First-principles data

We ran PBE+D3(BJ) on TlGaPAs(112̄0) surface (R3m) (4.1 Å thick film) and found that its ionization potential is 5.2 eV. We ran HSE06@PBE on ordered CdTe₀.₂₅Se₀.₇₅ (P4̄3m) and found that its computed band gap is 1.3 eV. When TiNbC₂(101̄0) surface (R3̄m) (4.5 Å thick film) is calculated with LDA, the computed band gap is 0.0 eV. We ran PBEsol on ordered In₀.₂₅Ga₀.₇₅P(010) surface (Cm) (5.9 Å thick film) and found that its ionization potential is 5.3 eV. We ran PBE on a neutral Te vacancy in antifluorite Rb2Te (Fm-3m) (24-atom cell, Te-rich) (remark: doubtful: it includes the strain energy of another functional's geometry) and found that its E_form is 3.7 eV. When a sheet of BiSbSeTe2 (R3m) (2 layers) is calculated with PBE+D3(BJ) (remark: doubtful), the ionization potential is 5.0 eV. We ran SevenNet-l3i5+D3(BJ) (machine-learned potential) on neutral interstitial fluorine in zinc blende indium phosphide (F4̄3m) (P-rich limit, 32-atom supercell) and found that its E_form is -2.6 eV. When ordered Sn₀.₂₅Ge₀.₇₅(112̄0) surface (R3m) (6.3-Å-thick slab passivated with hydrogen) is calculated with LDA, the ionization potential is 4.7 eV. We ran LDA on WC-type niobium nitride(112̄0) surface (10.2 Å thick film) and found that its γ_surf is 3.4 J/m². We ran MEAM (force field) on PtCu₄ (R3̄m) (remark: without LO-TO splitting) and found that its highest-frequency Γ mode without LO–TO splitting is 210 cm^-1. We ran PBEsol on Fe₃Co₄Ni₅ (Pm) and found that its average DOS within approximately ±0.4 eV of the Fermi level is 0.887 states/eV per atom, its spin polarisation in the vicinity of the Fermi level is -44.00 % and its max. atomic spin moment m_s is 2.681 μ_B. We ran PBEsol on the (010) surface of Ga2InP2As (Imm2) (12.0 Å film) and found that its E_vac − E_CBM is 4.5 eV. When ordered Sn₀.₅Si₀.₅O₂(110) surface (C222₁) (5.1 Å thick film) is calculated with r²SCAN+D3(BJ), the γ_surf is 0.5 J/m². We ran PBE0 on Al₅BP₆ (P31m) and found that its computed band gap is 2.8 eV. We ran PET-OMAD-S (machine-learned potential) on AuSe (gold monoselenide) (C2/m) (remark: doubtful: it relaxed to a cell whose proportions differ from the given one's by over 8%) and found that its V/N is 22 Å3/atom. Experiment gives AuSe (C2/m) a volume of 23.02 Å³/atom (diffraction). When indium replacing zinc in ordered Zn₀.₂₅Cd₀.₇₅O (P4̄3m) (1 out of 4) is calculated with r2SCAN, the a-axis lattice constant is 4.988 angstrom, the mean distance between the dopant and its 4 nearest neighbours is 2.084 angstrom and the atomic volume change ΔΩ/Ω_0 is 2.093 %. We ran PBE on ordered Cd₀.₅Zn₀.₅(112̄0) surface (P6̄m2) (7.3 Å thick film) and found that its γ_surf is 0.4 J/m². We ran LDA on TiZrPTe₂ (R3m) (remark: without LO-TO splitting) and found that its highest-frequency Γ mode without LO–TO splitting is 376 cm^-1. When a neutral vacancy on the tantalum sublattice in TaMoS₄ (P6̄m2) (24-atom cell, μ_i = μ_i(pure element)) is calculated with optB86b-vdW (remark: doubtful: it includes the strain energy of another functional's geometry), the E_form is 5.3 eV. When YScAl₄N₆ (Pm) is calculated with PBE (remark: doubtful: it includes the strain energy of another functional's geometry), the E_f is -1.4 eV per atom. When Mg₂CdZnO₄(010) surface (Cm) (5.1 Å thick film) is calculated with r2SCAN, the E_vac − E_CBM is 3.6 eV. We ran PBEsol on a neutral vacancy on the arsenic sublattice (site 5 of 6) in ordered Ga₀.₈₇₅Al₀.₁₂₅As (Pm) (32-atom supercell) (remark: doubtful) and found that its M_tot per cell is 0.187 μ_B and its max. atomic spin moment m_s is 0.017 μ_B. When a neutral Ge vacancy (site 3 of 7) in Ge7Si3 (R3m) (30-atom cell, Ge-rich) is calculated with r2SCAN (remark: doubtful: it includes the strain energy of another functional's geometry), the E_form is 3.0 eV. We ran PET-OMat-S (machine-learned potential) on Mn₂RuPtP₂ (Pmn2₁) and found that its Hill-averaged shear modulus G_H is 52.99 GPa and its E_VRH is 140.2 GPa.